First-principles data

Compound & Symmetry & Case & Method & Remark & Result & lab value \\
\hline
CNbV & #156 & - & PET-OMat-S (machine-learned potential) & - & G$_{VRH}$ 75.40 GPa; Young's modulus (Voigt–Reuss–Hill average) 201.7 GPa; c$_{11}$ 375.8 GPa; c$_{12}$ 122.6 GPa; c$_{13}$ 127.2 GPa; c$_{33}$ 358.8 GPa & - \\
BaMg2Sb2 & P-3m1 & -0.8% biaxial strain in the (0001) plane & DFT-PBEsol & - & relative change in the (0001) interplanar spacing 0.539 % & - \\
delafossite AgInO2 & R-3m & - & DFT-PBEsol & - & lowest optical-branch frequency at the BZ center (negative for an imaginary mode) 84.17 cm⁻¹; isotropic average of the lattice thermal conductivity tensor at 300 K 18.95 W/m-K; κ$_{ph}$(300 K) perpendicular to the c axis 16.46 W/m-K; lattice thermal conductivity parallel to c (300 K) 23.93 W/m-K; mean phonon thermal conductivity κ$_{ph}$ at 300 K, excluding phonon-isotope scattering 19.04 W/m-K & - \\
tetragonal BaO2 & I4/mmm & - & DFT-PBEsol & - & volume per atom 16.3 Å³ per atom & volume 16.52 Å³/atom (diffraction) \\
layered LiO$_2$Rh & #166 & - & DFT-r2SCAN & - & calculated energy band gap 1.80 eV & - \\
ordered Cd$_{0.5}$Hg$_{0.5}$Se & #156 & - & PBE+D3(BJ) & - & ΔH$_f$ -0.37 eV per atom & - \\
V & Im-3m & at 12 GPa & DFT-PBEsol & doubtful & electron-phonon coupling constant λ 1.450 & V (bcc, Im-3m) at ambient pressure: electron–phonon coupling constant 0.6 \\
AlBN$_2$ & #115 & ε$_{biax}$ = +1.5% in the (001) plane & PET-MAD-S 1.6 (machine-learned potential) & - & volume per atom 8.2 Å³ per atom & - \\